Calculations on TiCuZn intermetallic (P-6m2, hexagonal) with r²SCAN yield a formation energy per atom of -0.2 eV per atom.

Calculations on Cs<sub>2</sub>CaCu<sub>3</sub>F<sub>12</sub> (cesium calcium copper fluoride) (R-3m, rhombohedral) with r²SCAN yield a formation energy per atom of -2.5 eV per atom.

Calculations on Sr<sub>6</sub>CuGa intermetallic (Amm2, orthorhombic) with r²SCAN yield a formation energy per atom of -0.1 eV per atom.

With r²SCAN, we obtain for Mg<sub>2</sub>Ir<sub>2</sub>Ge (magnesium iridium germanide) (Immm, orthorhombic) a formation energy per atom of -0.5 eV per atom.

With r²SCAN, we obtain for Ta<sub>3</sub>Ru<sub>4</sub> intermetallic (Pnma, orthorhombic) a formation energy per atom of -0.4 eV per atom.

Calculations on Sr<sub>2</sub>CaCu<sub>2</sub>O<sub>4</sub>Cl<sub>2</sub> (I4/mmm, tetragonal) with r2SCAN+U yield a formation energy per atom of -2.3 eV per atom.

Experiment gives Co2FeGa (Fm-3m) a formation enthalpy of -103.2 kJ/mol (powder, 298 K, high-temperature direct synthesis calorimetry). With r²SCAN, we obtain for Co<sub>2</sub>FeGa intermetallic (Fm-3m, cubic) a formation energy per atom of -0.3 eV per atom.

With r2SCAN+U, we obtain for Ca<sub>2</sub>MnO<sub>3</sub> (calcium manganese oxide) (P-3m1, trigonal) a formation energy per atom of -2.8 eV per atom.

Calculations on NaMo<sub>3</sub>Se<sub>3</sub> (sodium molybdenum selenide) (P6<sub>3</sub>/m, hexagonal) with r²SCAN yield a formation energy per atom of -0.8 eV per atom.

With r2SCAN+rVV10, we obtain for Ag<sub>2</sub>OsCl<sub>6</sub> (silver osmium chloride) (R-3, rhombohedral) a formation energy per atom of -0.7 eV per atom.

With r²SCAN, we obtain for TiNbCu intermetallic (P2<sub>1</sub>/m, monoclinic) a formation energy per atom of 0.0 eV per atom.

With r²SCAN, we obtain for KAlSn2F8 (P-1) a formation energy per atom of -3.0 eV per atom.

Calculations on HfMnGe (hafnium manganese germanide) (I4/mmm, tetragonal) with r²SCAN yield a formation energy per atom of -0.6 eV per atom.

Calculations on AgPd2S4 (Fd-3m) with r²SCAN yield a formation energy per atom of -0.2 eV per atom.

Calculations on SrIr intermetallic (P6<sub>3</sub>/mmc, hexagonal) with r²SCAN yield a formation energy per atom of -0.4 eV per atom.

With r²SCAN, we obtain for Ti<sub>4</sub>Ir<sub>5</sub>Ga intermetallic (P4/mmm, tetragonal) a formation energy per atom of -0.9 eV per atom.

With r2SCAN+rVV10, we obtain for KMgIrCl<sub>6</sub> (potassium magnesium iridium chloride) (P-31c, trigonal) a formation energy per atom of -1.6 eV per atom.

With r2SCAN+rVV10, we obtain for C12H17N3O7 (P-1) a formation energy per atom of -0.5 eV per atom.

Measurements on Li3BN2 (P42/mnm) find a formation enthalpy of -534.5 kJ/mol, or -0.9233 eV/atom (high-temperature oxide melt drop solution calorimetry). Calculations on Li<sub>3</sub>BN<sub>2</sub> (P2<sub>1</sub>/c, monoclinic) with r²SCAN yield a formation energy per atom of -1.0 eV per atom.

Calculations on BaLaAg<sub>2</sub> intermetallic (Pmn2<sub>1</sub>, orthorhombic) with r²SCAN yield a formation energy per atom of -0.2 eV per atom.

With r2SCAN+rVV10, we obtain for Ba<sub>5</sub>SiSb<sub>2</sub> (Pnma, orthorhombic) a formation energy per atom of -1.0 eV per atom.

With r²SCAN, we obtain for Cr<sub>2</sub>Ni<sub>3</sub>Pt<sub>4</sub> intermetallic (C2/m, monoclinic) a formation energy per atom of -0.2 eV per atom.

Calculations on RbK2AsBr6 (R3) with r2SCAN+rVV10 yield a formation energy per atom of -1.3 eV per atom.

Calculations on Pt<sub>2</sub>InS<sub>3</sub> (platinum indium sulfide) (P-3m1, trigonal) with r²SCAN yield a formation energy per atom of -0.5 eV per atom.